First-principles data

## orthorhombic platinum silicide (PtSi2) (Pnnm)
r²SCAN results
density of states within about 0.2 eV of the Fermi energy: 0.311 states/eV per atom
Hill shear modulus: 77.39 GPa
aggregate Young's modulus Y (VRH): 200.2 GPa
Poisson's ratio (Voigt–Reuss–Hill average): 0.293
vL (polycrystal): 5.513 km s⁻¹
speed of sound (shear waves, polycrystal): 2.982 km s⁻¹

## monoclinic ZrNi3Ge2Si2 (Pm), [010], [100] shear strain component = +1.8%
HSE06 results
density of states within about 0.2 eV of the Fermi energy: 0.258 states/eV per atom
strain energy Es: 0.916 meV per atom
shearing stress: 1.133 GPa

## tetragonal beryllium tin lead antimonide (Be2SnPbSb4) (I-4)
r²SCAN results
density of states within about 0.2 eV of the Fermi energy: 0.064 states/eV per atom

## Ti4N3 (I4/mmm)
HSE06 results
density of states within about 0.2 eV of the Fermi energy: 0.356 states/eV per atom

## tetragonal Hf-Cr-Al compound HfCr4Al3 (P4/mmm)
rVV10 results
density of states within about 0.2 eV of the Fermi energy: 0.633 states/eV per atom
spin polarization around the Fermi energy: -24.98 %
Hill shear modulus: 84.03 GPa
aggregate Young's modulus Y (VRH): 207.7 GPa
c11: 210.7 GPa
c12: 94.81 GPa

## hexagonal titanium selenide (TiSe) (P6_3/mmc)
LDA+SOC results
density of states within about 0.2 eV of the Fermi energy: 0.581 states/eV per atom

## rhombohedral HfTi3C3Si (R3m)
SOGGA results
density of states within about 0.2 eV of the Fermi energy: 0.289 states/eV per atom

## rhombohedral Hg3SnSeTe3 (R3m)
optB88-vdW results
density of states within about 0.2 eV of the Fermi energy: 0.424 states/eV per atom

## monoclinic iridium tin telluride (IrSnTe4) (P2/m)
r²SCAN results
density of states within about 0.2 eV of the Fermi energy: 0.345 states/eV per atom

## orthorhombic ordered HgSnS0.5Te1.5 (Pmmm)
PBEsol results
density of states within about 0.2 eV of the Fermi energy: 0.353 states/eV per atom

## Heusler TiCo2Al, uniaxial strain ε = +1% along [001]
WC results
density of states within about 0.2 eV of the Fermi energy: 0.473 states/eV per atom
Fermi-surface average of vF: 2.900 10⁵ m/s
spin polarization around the Fermi energy: 63.17 %
maximum site-projected spin moment: 0.581 μ_B
experiment: unstrained TiCo2Al (Fm-3m): ordered moment 0.35 μB (for Co)

## Mg7Ga (P-6m2), on the lattice of Mg7Sn
PBEsol results
remark: doubtful
density of states within about 0.2 eV of the Fermi energy: 0.406 states/eV per atom

## orthorhombic Ru-Ni-Al compound Ru3NiAl4 (Cmmm), uniaxial strain ε = -0.8% along [001]
r²SCAN results
density of states within about 0.2 eV of the Fermi energy: 0.486 states/eV per atom
strain energy Es: 0.745 meV per atom
tension-positive uniaxial stress: -2.184 GPa

## hexagonal Sr-Mg-Al compound SrMgAl4 (P6/mmm)
HSE06 results
density of states within about 0.2 eV of the Fermi energy: 0.416 states/eV per atom

## orthorhombic Au-Cu-Zn compound AuCuZn2 (Pmmn), (001) in-plane biaxial strain of -0.8%
r²SCAN results
density of states within about 0.2 eV of the Fermi energy: 0.278 states/eV per atom

## rhombohedral Ru-Co-Ni compound Ru5CoNi (R3m)
PBEsol results
density of states within about 0.2 eV of the Fermi energy: 1.218 states/eV per atom
spin polarization around the Fermi energy: -18.43 %
maximum site-projected spin moment: 1.589 μ_B